DFT results

K2WO4 (space group C2/m)
functional: DFT-PBE
calculated energy gap: 4.70 eV

ScAlN2 (space group P4/mmm), at 3 GPa
functional: DFT-PBE
remark: doubtful
mean high-frequency relative permittivity: 9.381

Na2TaNbO6 (space group Pm)
functional: SevenNet-l3i5 (machine-learned potential)
formation enthalpy: -2.52 eV/atom

InN2Sc (space group I4_1/amd, no. 141)
functional: DFT (LDA)
calculated direct gap Eg,dir: 1.746 eV

Li2Se4SnZn (space group I-4, no. 82), (001)-plane biaxial strain: +2%
functional: DFT-PBE
mh* (harmonic average over directions): 0.434 m0
energy difference ΔE with respect to the unstrained lattice: 1.952 meV/atom
mean in-plane stress (negative in compression): 0.638 GPa

α-quartz SiO2 (space group P3221), +1% biaxial strain in the (0001) plane
functional: DFT-PBEsol
cell parameter a: 4.998 Å
unit cell dimension c: 5.434 Å
mass per unit volume: 2.547 g cm⁻³
avg. NN distance rNN: 1.621 Å
distance from silicon to the closest atom in its first coordination shell: 1.621 Å
maximum distance from Si to its first-shell neighbors: 1.624 Å
lab value: unstrained SiO2 (low quartz (trigonal), P3121): a = 4.91, c = 5.4 Å (low-temperature form, called beta in source); unstrained SiO2 (α-quartz (low quartz), P3121): density 2.65 g/cm³

TaNbO5 (space group P2/m), -1.2% biaxial strain in the (001) plane
functional: DFT-r2SCAN
remark: doubtful
me*: 1.73 m0

TiSi (space group Cmmm), -0.8% biaxial strain in the (010) plane
functional: AM05
average volume per atom: 13.9 Å³/atom

BiNaTe2 (space group R-3m, no. 166)
functional: PW91
formation enthalpy: -0.58 eV/atom

Cu2S6TeV3 (space group P-62m, no. 189)
functional: DFT-r2SCAN
N(E) within ~0.4 eV of EF: 0.468 states/eV per atom

Ga3InSSe3 (space group P3m1, no. 156), under 3 GPa
functional: PBE+D3(BJ)
average volume per atom: 22.9 Å³/atom

Ga4S3Se (space group P3m1, no. 156), (0001)-plane biaxial strain: +0.5%
functional: PBEsol+D3
remark: doubtful
me*: 0.51 m0

TiWTe4 (space group P-6m2)
functional: optB88-vdW
calculated energy gap: 0.00 eV

wurtzite aluminum antimonide, (0001)-plane biaxial strain: +1.5%
functional: DFT-PBEsol
out-of-plane strain normal to (0001): -0.713 %

Cs2SiF6 (space group Fm-3m), +2% uniaxial strain along [111]
functional: DFT-HSE06
calculated direct gap Eg,dir: 9.378 eV

TiTaAl6 (space group Cmmm)
functional: WC
calculated energy gap: 0.00 eV

NiAs-type CrTe (space group P63/mmc), -1.2% biaxial strain in the (11-20) plane
functional: DFT-PBEsol
average volume per atom: 20.5 Å³/atom
lab value: unstrained CrTe (P63/mmc): volume 21.31 Å³/atom (diffraction)

O6TiV3 (space group R3, no. 146), (0001)-plane biaxial strain: +0.5%
functional: MACE-MPA-0 (machine-learned potential)
energy difference ΔE with respect to the unstrained lattice: 0.480 meV/atom
mean in-plane stress (negative in compression): 1.431 GPa

rock-salt barium selenide
functional: DFT-PBE
average volume per atom: 37.0 Å³/atom
lab value: volume 35.94 Å³/atom (diffraction)

BaLaCo2O6 (space group P4/mmm), no spin
functional: DFT-PBEsol
average volume per atom: 11.1 Å³/atom

AsO6PbSb (space group P312, no. 149), +2% equibiaxial strain in (0001), other strain components zero
functional: DFT-PBE
energy difference ΔE with respect to the unstrained lattice: 10.65 meV/atom
mean in-plane stress (negative in compression): 6.119 GPa

Ba2SnPbO6 (space group P4/mmm)
functional: DFT-PBEsol
formation enthalpy: -2.03 eV/atom

HfN3TiW (space group P3m1, no. 156)
functional: PET-OMAD-S (machine-learned potential)
bulk modulus B: 290 GPa

Li2NbO6Ta (space group Fm-3m, no. 225)
functional: DFT-PBE
calculated direct gap Eg,dir: 1.967 eV

AlPd3 (space group Pm-3m, no. 221)
functional: SevenNet-l3i5 (machine-learned potential)
average volume per atom: 15.0 Å³/atom

NbSeTe, nanosheet
functional: DFT (LDA)
remark: doubtful: it includes the strain energy of another functional's geometry
formation enthalpy: -0.59 eV/atom

MgSe2Zn (space group P-4m2, no. 115)
functional: DFT-PBE
mh* (harmonic average over directions): 0.355 m0

SSeZr (space group P3m1, no. 156)
functional: PBE+D3(BJ)
C33: 47.39 GPa
C44: 13.60 GPa

TiBiSc2O6 (space group R32), on the lattice of TiYSc2O6
functional: DFT-PBE
avg. NN distance rNN: 2.002 Å
mean distance between the bismuth site and the 3 closest atoms: 2.277 Å

AlGa2In2N6Sc (space group Cm, no. 8), +1% uniaxial deformation along [001]
functional: DFT-PBEsol
me*: 0.20 m0

In3Lu (space group Pm-3m, no. 221)
functional: DFT-PBEsol
N(E) within ~0.2 eV of EF: 0.421 states/eV per atom
G_VRH: 28.67 GPa
VRH Young's modulus: 74.75 GPa
C11: 98.65 GPa
C12: 45.77 GPa
C44: 30.27 GPa

HfO6Pb2Ti (space group P4/mmm, no. 123)
functional: revPBE
average volume per atom: 13.7 Å³/atom